{"compound": "ScYO3", "space_group": "C2/m", "method": "optB88-vdW", "ΔHf [eV/atom]": -3.89}
{"compound": "SbGaSe2Te", "space_group": "R3m", "method": "PBE+D3(BJ)", "ΔHf [eV/atom]": -0.30}
{"compound": "Li₂In₅Ag", "space_group": "I4/mmm", "method": "PET-OMat-S (machine-learned potential)", "ΔHf [eV/atom]": -0.16}
{"compound": "WGeSi", "space_group": "I4mm", "method": "SCAN", "remark": "doubtful: it includes the strain energy of another functional's geometry", "ΔHf [eV/atom]": -0.07}
{"compound": "SiAs₂O₇", "space_group": "P2₁/c", "method": "PBE", "remark": "doubtful: it includes the strain energy of another functional's geometry", "ΔHf [eV/atom]": -1.37}
{"compound": "Nb₃B₂", "space_group": "P4/mbm", "method": "PET-OMat-S (machine-learned potential)", "ΔHf [eV/atom]": -0.63}
{"compound": "NbAs", "space_group": "I41md", "method": "rSCAN", "remark": "doubtful: it includes the strain energy of another functional's geometry", "ΔHf [eV/atom]": -0.81}
{"compound": "BaGe₃", "space_group": "P6₃/mmc", "method": "LDA", "ΔHf [eV/atom]": -0.45}
{"compound": "Rb₄PdPtC₄", "space_group": "C2/m", "method": "PBEsol", "ΔHf [eV/atom]": 0.02}
{"compound": "BiSbSe₂Te", "space_group": "R3m", "method": "optB86b-vdW", "remark": "doubtful: it includes the strain energy of another functional's geometry", "ΔHf [eV/atom]": -0.25}
{"compound": "NaLiTaNbS6", "space_group": "R3", "method": "PBE", "ΔHf [eV/atom]": -0.92}
{"compound": "GeBi₂SeTe₃", "space_group": "R3m", "method": "PET-MAD-S 1.6 (machine-learned potential)", "remark": "doubtful: it includes the strain energy of another functional's geometry", "ΔHf [eV/atom]": -0.25}
{"compound": "HfSiO4", "space_group": "P63mc", "method": "PBE", "ΔHf [eV/atom]": -3.04, "experiment": "HfSiO4 (I41/amd): formation enthalpy = -2050 kJ/mol, or -3.542 eV/atom (powder, 298 K, drop solution calorimetry)"}
{"compound": "AlIn₃Ga₂As₆", "space_group": "P1", "method": "PBEsol", "ΔHf [eV/atom]": -0.27}
{"compound": "Sb4SeTe5", "space_group": "P2/m", "system": "sheet, 1 layer", "method": "PBE+D3(BJ)", "ΔHf [eV/atom]": -0.07}
{"compound": "Ru2GaP", "space_group": "P21", "method": "PBEsol", "remark": "doubtful: it includes the strain energy of another functional's geometry", "ΔHf [eV/atom]": -0.44}
{"compound": "Fe₃NiB₂", "space_group": "Fmm2", "method": "PBE", "remark": "doubtful: it includes the strain energy of another functional's geometry", "ΔHf [eV/atom]": -0.24}
{"compound": "ordered Sn₀.₂₅Ge₀.₇₅Se₀.₅Te₀.₅", "space_group": "Cm", "method": "PBEsol", "ΔHf [eV/atom]": -0.21}
{"compound": "YInGe₂O₇", "space_group": "C2", "method": "PBE", "ΔHf [eV/atom]": -2.13}
{"compound": "HfTaC₂", "space_group": "R-3m", "method": "PBE", "remark": "doubtful: it includes the strain energy of another functional's geometry", "ΔHf [eV/atom]": -0.90}
{"compound": "TiMo₇", "space_group": "Cmmm", "method": "LDA", "remark": "doubtful: it includes the strain energy of another functional's geometry", "ΔHf [eV/atom]": -0.09}
{"compound": "In5GaSb5As", "space_group": "Cm", "method": "r2SCAN", "ΔHf [eV/atom]": -0.24}
{"compound": "Ru₂PtAg", "space_group": "P3m1", "method": "PBE", "remark": "doubtful: it includes the strain energy of another functional's geometry", "ΔHf [eV/atom]": 0.06}
{"compound": "WSSe", "space_group": "Cm", "method": "r2SCAN+rVV10", "remark": "doubtful: it includes the strain energy of another functional's geometry", "ΔHf [eV/atom]": -0.79}
{"compound": "ordered Sn₀.₅Ge₀.₅Se₀.₅Te₀.₅", "space_group": "Cm", "method": "PBE", "remark": "doubtful: it includes the strain energy of another functional's geometry", "ΔHf [eV/atom]": -0.22}
{"compound": "ordered AgI₀.₇₅Br₀.₂₅", "space_group": "Pm-3m", "method": "SevenNet-0 (machine-learned potential)", "ΔHf [eV/atom]": -0.33}
{"compound": "Co₂TiSnO₆", "space_group": "R3", "method": "PBEsol", "remark": "doubtful: it includes the strain energy of another functional's geometry", "ΔHf [eV/atom]": -1.68}
{"compound": "GeSi2N4", "space_group": "P21/m", "method": "PBEsol", "remark": "doubtful: it includes the strain energy of another functional's geometry", "ΔHf [eV/atom]": -0.82}
{"compound": "WMoSi4", "space_group": "Cmmm", "method": "PBEsol", "ΔHf [eV/atom]": -0.52}
{"compound": "chalcopyrite CdSiAs₂", "method": "LDA", "ΔHf [eV/atom]": -0.10, "experiment": "formation enthalpy = -74.5 kJ/mol, or -0.193 eV/atom"}
{"compound": "AgAu₁₁In₂Sn₂", "space_group": "I4/mmm", "method": "LDA", "ΔHf [eV/atom]": -0.08}
{"compound": "ordered Sn₀.₁₂₅Si₀.₃₇₅Ge₀.₅", "space_group": "I-42m", "method": "PET-OMAD-S (machine-learned potential)", "ΔHf [eV/atom]": 0.04}